{"formula": "SrCa2PbTe3Se", "sg": "Pm", "xc": "AM05", "atomic volume [Å^3/atom]": 32.1}
{"formula": "L12 Pt3Cu", "xc": "HSE06", "atomic volume [Å^3/atom]": 14.4}
{"formula": "La2PtNiZn4", "sg": "Amm2", "xc": "HSE06", "atomic volume [Å^3/atom]": 19.7}
{"formula": "ordered CdS0.5Se0.5", "sg": "R3m", "xc": "AM05", "atomic volume [Å^3/atom]": 26.7}
{"formula": "Nb2Ti2GeSi", "sg": "P4mm", "xc": "PBEsol", "atomic volume [Å^3/atom]": 15.7}
{"formula": "tetragonal PbTiO3", "sg": "P4mm", "measured": "volume = 12.67 Å³/atom (158 K, diffraction)", "xc": "HSE06", "atomic volume [Å^3/atom]": 13.6}
{"formula": "CsRbV2P4", "sg": "F-43m", "xc": "HSE06", "atomic volume [Å^3/atom]": 31.8}
{"formula": "ilmenite MgSnO3", "xc": "LDA", "atomic volume [Å^3/atom]": 11.0}
{"formula": "TaNbW6", "sg": "P4/mmm", "xc": "r2SCAN", "atomic volume [Å^3/atom]": 16.3}
{"formula": "Ba3Sr3P3ICl2", "sg": "Cm", "case": "biaxially strained by -2.4% in the (001) plane", "xc": "HSE06", "atomic volume [Å^3/atom]": 33.7}
{"formula": "InZn", "sg": "Pmmn", "xc": "SG4", "atomic volume [Å^3/atom]": 20.2}
{"formula": "LiLaS2", "sg": "R3m", "xc": "rSCAN", "atomic volume [Å^3/atom]": 24.8}
{"formula": "Zr3PdPt2Zn3In3", "sg": "Imm2", "case": "at 10 GPa", "xc": "HSE06", "atomic volume [Å^3/atom]": 16.8}
{"formula": "2H-Au", "case": "under uniaxial strain of +0.5% in the [11-20] direction", "measured": "unstrained Au (P63/mmc): volume = 17.77 Å³/atom (diffraction)", "xc": "OFR2", "atomic volume [Å^3/atom]": 17.2}
{"formula": "InB4P3As2", "sg": "Imm2", "xc": "r2SCAN+D4", "atomic volume [Å^3/atom]": 14.6}
{"formula": "Na3TaS4", "sg": "I-42m", "xc": "HSE06", "atomic volume [Å^3/atom]": 28.4}
{"formula": "RbI2", "sg": "C2/m", "xc": "PBEsol", "atomic volume [Å^3/atom]": 47.7}
{"formula": "ordered Hf0.75Ti0.25O2", "sg": "C2/m", "case": "biaxially strained by -0.8% in the (001) plane", "xc": "SevenNet-0 (machine-learned potential)", "atomic volume [Å^3/atom]": 12.1}
{"formula": "NaH2N", "sg": "P21/m", "measured": "NaH2N (Fddd): volume = 11.79 Å³/atom (diffraction)", "xc": "PBEsol", "atomic volume [Å^3/atom]": 9.4}
{"formula": "Ti3MnAu8", "sg": "Immm", "xc": "MACE-MPA-0 (machine-learned potential)", "atomic volume [Å^3/atom]": 17.2}
{"formula": "HgBeZn2S2Se2", "sg": "P2", "xc": "PBEsol", "atomic volume [Å^3/atom]": 20.7}
{"formula": "ordered Rb0.5K2.5P", "sg": "P3m1", "xc": "PET-OMat-S (machine-learned potential)", "atomic volume [Å^3/atom]": 37.2}
{"formula": "ordered HgTe0.25Se0.75", "sg": "P-43m", "xc": "Stillinger-Weber (force field)", "atomic volume [Å^3/atom]": 29.5}
{"formula": "SrPt3Al2", "sg": "P6/mmm", "measured": "volume = 18.02 Å³/atom (293 K, diffraction)", "xc": "SCAN", "atomic volume [Å^3/atom]": 17.6}